rVV10 predicts that a neutral molybdenum vacancy in ordered W0.5Mo0.5S0.5Te1.5 (P3m1, no. 156) (simulation box of 24 atoms) has an avg. 1NN radial relaxation around the defect (+ outward, − inward) of -0.012 Å and a maximum change in position of a host atom of 0.174 Å.
HSE06@PBE gives a (110) film of AlN (about 11 Å thick, with Ga for the outermost Al) a calculated bandgap energy of 3.74 eV.
GGA-PBE predicts that the (111) surface plane of c-elemental silicon (hydrogen-terminated film, 9.4 Å thick) has a calculated bandgap energy of 1.14 eV. As measured, bulk Si (crystalline, Fd-3m) has a band gap of 1.1 eV.
GGA-PBEsol predicts that gallium-site silicon in ordered LiGa0.5Al0.5O2 (C2/m, no. 12) (1/4 substitution) has an a-axis lattice constant of 9.757 Å, a lattice constant b of 2.867 Å, a cell length c of 4.965 Å, a doped-site bond distance d_avg, averaged over the 6 nearest neighbours of 1.823 Å and a volumetric strain based on volume per atom of 1.023 %.
GGA-PBEsol predicts that neutral antisite bismuth on the thallium sublattice in thallium bismuth diselenide (TlBiSe2) (R-3m, no. 166) (28-atom supercell, referenced to the pure elements) (remark: doubtful) has a defect formation energy of 0.57 eV.
GGA-PBE predicts that the (010) surface plane of TiTa (Cmmm, no. 65) (slab thickness = 9.3 Å) has a D(E) averaged from about 0.2 eV below to about 0.2 eV above EF of 1.905 states/eV per atom.
GGA-PBE predicts that aluminum-site indium (site 1 of 2) in Al4Hf2C5 (R-3m, no. 166) (with 8.33% indium) has a D(E) averaged from about 0.4 eV below to about 0.4 eV above EF of 0.145 states/eV per atom.
GGA-PBE gives marcasite-type ruthenium diantimonide (Pnnm, no. 58) a cell volume per atom of 21.8 Å3/atom. Measurements on RuSb2 (Pnnm) find a volume of 21.05 Å³/atom (diffraction).